Calculated properties

HSE06 predicts that Hf4NiZn (#65) has a computed band gap of 0.00 eV.

SevenNet-l3i5 (machine-learned potential) predicts that In4BAs5 (Imm2) (remark: without LO-TO splitting) has a maximum zone-center phonon frequency (no LO-TO splitting) of 604 cm⁻¹.

HSE06 gives InGa3PAs3 (#25) (remark: without LO-TO splitting) a maximum zone-center phonon frequency (no LO-TO splitting) of 350 cm⁻¹.

LDA predicts that CsK3Au2Sb2 (#6) has a computed lowest direct band-gap energy E_dir of 0.782 eV.

PBEsol predicts that YLaPdCu (F-43m) (remark: without LO-TO splitting) has a maximum zone-center phonon frequency (no LO-TO splitting) of 131 cm⁻¹.

PBEsol predicts that Ca2MgTe2S (Immm) has a bulk modulus B_0 of 47 GPa.

PBEsol predicts that KLiBe2P2 (#164) has an elastic modulus C33 of 44.30 GPa, an elastic modulus C44 of 27.14 GPa, a Hill-averaged Poisson ratio of 0.188, an aggregate compressional wave velocity V_P of 6.990 km s⁻¹, a polycrystalline transverse sound velocity of 4.335 km s⁻¹ and a Debye temperature Θ_D from the average sound velocity of 558.3 K.

PBEsol+D3(BJ) predicts that Cu2In (#63) (+1.5% biaxial strain in the (001) plane, other dimensions held) has a DOS within ~0.2 eV of E_F of 0.277 states/eV per atom, a strain-induced change in total energy of 4.214 meV/atom and a mean in-plane stress σ_∥ (positive = tensile) of 3.347 GPa.

MACE-MPA-0 (machine-learned potential) gives Ti3Nb3Pt2 (Pmm2) (remark: without LO-TO splitting) a maximum zone-center phonon frequency (no LO-TO splitting) of 313 cm⁻¹.

HSE06 predicts that Ba2F2ClBr (P4mm) has a computed band gap of 6.45 eV.

HSE06 predicts that Ag2In2TeSe3 (#5) has a mass density of 5.663 g cm⁻³, a mean distance to the closest neighbouring atom of 2.649 Å, a lattice parameter a of 13.57 Å, a unit-cell edge length b of 6.229 Å, a cell parameter along the c axis of 6.295 Å and a lattice parameter β (conventional cell) of 116.8 deg.

r2SCAN gives BaZrS3 (#12) a mean Zr-site bond distance (CN = 6) of 2.565 Å.

LDA predicts that stannite Cu2HgGeTe4 (#121) has an E_form of -0.08 eV atom⁻¹.

SOGGA predicts that Hg2Cd4SeTe5 (#156) has an elastic modulus C44 of 11.02 GPa, a Hill-averaged Poisson ratio of 0.365, an aggregate compressional wave velocity V_P of 3.047 km s⁻¹, a polycrystalline transverse sound velocity of 1.405 km s⁻¹ and a Debye temperature Θ_D from the average sound velocity of 147.0 K.

LDA gives Sr2Cd2SiGe (#99) a DOS within ~0.2 eV of E_F of 0.220 states/eV per atom and a Drude plasma frequency for light polarized along c of 0.836 eV.

non-SCC DFTB (tight binding) predicts that zinc-blende BN (+2.25% shear strain between [110] and [001]) has a strain-induced change in total energy of 3.152 meV/atom and a shear stress of 7.069 GPa.

PET-OMat-S (machine-learned potential) gives LaCuAlSi2 (#107) an atomic volume of 18.5 Å3/atom.

Hartree-Fock predicts that SnTaNbO6 (#8) (+1% biaxial strain in the (001) plane) (remark: doubtful: it relaxed to a cell whose proportions differ from the given one's by over 8%) has an atomic volume of 17.0 Å3/atom.

PET-OMat-S (machine-learned potential) gives Ag2ScSn (#123) an arithmetic mean of the Voigt and Reuss shear moduli of 25.94 GPa, a Young's modulus (Voigt–Reuss–Hill average) of 69.70 GPa, an elastic modulus C11 of 99.88 GPa, an elastic modulus C12 of 74.49 GPa, an elastic modulus C13 of 61.55 GPa and an elastic modulus C33 of 82.33 GPa.

HSE06 gives PNO (#9) (+3% biaxial strain in the (001) plane) a computed lowest direct band-gap energy E_dir of 6.913 eV, a strain-induced change in total energy of 5.478 meV/atom and a mean in-plane stress σ_∥ (positive = tensile) of 2.562 GPa.

DD-r2SCANH gives Cd3PbSe4 (#160) (on the lattice of Cd3HgSe4) a computed lowest direct band-gap energy E_dir of 2.301 eV.

PBEsol predicts that Y3Zn2Ga (#123) has a bulk modulus B_0 of 69 GPa.

r2SCAN gives Au2In2Te3Se (P1) a max. Γ phonon freq. (computed cell) of 193.7 cm⁻¹ and an energy relative to the composition-weighted average of AuInTe2 and AuInSe2 in their P1 forms of 14.94 meV/atom.

HSE06 predicts that MnFeInGa (#47) has an atomic volume of 16.7 Å3/atom.

MS1 gives MgZn3Se4 (#156) an electron band mass of 0.14 m₀.

HSE06 gives Cd3ZnSe4 (#121) an E_form of -0.78 eV atom⁻¹.

MACE-MPA-0 (machine-learned potential) predicts that Ba2GaO3Cl (P4/nmm) (remark: without LO-TO splitting) has a maximum zone-center phonon frequency (no LO-TO splitting) of 563 cm⁻¹.

PBEsol predicts that ZnAl2SeTe3 (#1) has an arithmetic mean of the Voigt and Reuss shear moduli of 21.52 GPa, a Young's modulus (Voigt–Reuss–Hill average) of 53.76 GPa, a Hill-averaged Poisson ratio of 0.249, an aggregate compressional wave velocity V_P of 3.637 km s⁻¹ and a polycrystalline transverse sound velocity of 2.103 km s⁻¹.

GW (G0W0@HSE06) gives Sr3Ti2ZrO9 (#164) (-2.4% biaxial strain in the (0001) plane) a computed band gap of 4.22 eV.

r2SCAN predicts that TiCuGe (#189) has a computed band gap of 0.00 eV.

SOGGA predicts that ceria (CeO2) (+0.75% uniaxial strain along [001]) has an atomic volume of 13.0 Å3/atom. Measurements on unstrained CeO2 (Fm-3m) find a volume of 13.20 Å³/atom (diffraction).

rVV10 gives ZrTeS4 (#10) (+1.8% shear strain between [100] and [010]) (remark: without LO-TO splitting) a maximum zone-center phonon frequency (no LO-TO splitting) of 302 cm⁻¹.